Fe$_{2}$Co$_{7}$ (P-31m, No. 162) by PBEsol+DMFT -> theoretical band gap E$_{g}$ 0.00 eV
GeSn$_{2}$S$_{4}$Se$_{2}$ (C2/m, No. 12), constrained to the HfSn$_{2}$S$_{4}$Se$_{2}$ lattice by MS0 -> theoretical band gap E$_{g}$ 1.12 eV
InCuO (Cmme, No. 67), at 2.5 gigapascals by SCAN -> theoretical band gap E$_{g}$ 0.00 eV
Pb$_{4}$Sn$_{2}$Se$_{5}$Te (P3m1, No. 156), under +1.2% shear between [1-100] and [11-20] by OFR2 (remark: doubtful: the gap is so narrow that the bands may be crossed or inverted) -> theoretical band gap E$_{g}$ 0.10 eV
MnSnS$_{3}$ (P2$_{1}$/m, No. 11), ferromagnetic configuration by HSEsol -> theoretical band gap E$_{g}$ 0.00 eV
BaCaZr$_{2}$O$_{6}$ (P4/mmm, No. 123), constrained to the BaCaTi$_{2}$O$_{6}$ lattice by PBEsol -> theoretical band gap E$_{g}$ 3.33 eV
Ca2ZrTiO6 (P4/mmm) by LDA -> theoretical band gap E$_{g}$ 1.65 eV
NbNi$_{4}$ (R-3m, No. 166) by PBEsol+SOC -> theoretical band gap E$_{g}$ 0.00 eV
Ba$_{2}$BiAsO$_{6}$ (Fm-3m, No. 225) by rMS-RPBEl -> theoretical band gap E$_{g}$ 1.41 eV
MgBePbSiAs$_{4}$ (C2, No. 5) by evGW0@r²SCAN -> theoretical band gap E$_{g}$ 0.57 eV
Pb$_{2}$Cd$_{2}$SnSe$_{5}$ (P1, No. 1) by HSE06 -> theoretical band gap E$_{g}$ 0.77 eV
Ge2Ga2Te5 (P-3m1), -1% biaxial strain in the (0001) plane by r²SCAN+rVV10 -> theoretical band gap E$_{g}$ 0.00 eV
Bi$_{2}$Sb$_{4}$SeTe$_{8}$ (P3m1, No. 156), under +4.5% shear between [1-100] and [11-20] by AK13 -> theoretical band gap E$_{g}$ 0.36 eV
Zn$_{2}$SiO$_{4}$ (I-42d, No. 122) by HLE17 -> theoretical band gap E$_{g}$ 4.11 eV; vs experimental value: Zn2SiO4 (willemite, R-3): band gap 5.4 eV
Sb$_{3}$NbO$_{7}$ (C222$_{1}$, No. 20) by PBEsol -> theoretical band gap E$_{g}$ 1.13 eV
CsIF6 (R-3m) by HSE06 (remark: doubtful: two programs disagree under PBEsol) -> theoretical band gap E$_{g}$ 5.29 eV
CdSnO3 (R-3c), +2% biaxial strain in the (0001) plane, other dimensions held by PBEsol -> theoretical band gap E$_{g}$ 0.44 eV; vs experimental value: unstrained CdSnO3 (Pnma): band gap 3.0 eV (powder)
Hf$_{2}$Nb$_{2}$WC$_{5}$ (R3m, No. 160), biaxial ε$_{∥}$ = +0.8%, (0001) plane by PBEsol -> theoretical band gap E$_{g}$ 0.00 eV
D03-ordered Fe$_{3}$Al by HSE06 -> theoretical band gap E$_{g}$ 0.00 eV; vs experimental value: band gap 0 eV (metallic, no gap)
Ta$_{2}$Pd$_{4}$Ag$_{3}$ (C2/m, No. 12) by PBEsol -> theoretical band gap E$_{g}$ 0.00 eV
V6C3P (R3) by HSE06 -> theoretical band gap E$_{g}$ 0.00 eV
NaCu$_{2}$VS$_{4}$ (P-42m, No. 111), -1.2% [110] uniaxial strain by HSE06 -> theoretical band gap E$_{g}$ 1.98 eV
Ru2PtNiAl4 (P4mm) by AM05 -> theoretical band gap E$_{g}$ 0.00 eV
Ca$_{4}$Ni$_{4}$Si$_{3}$Ge (R3, No. 146), biaxial ε$_{∥}$ = +3%, (0001) plane by HSE06 -> theoretical band gap E$_{g}$ 0.00 eV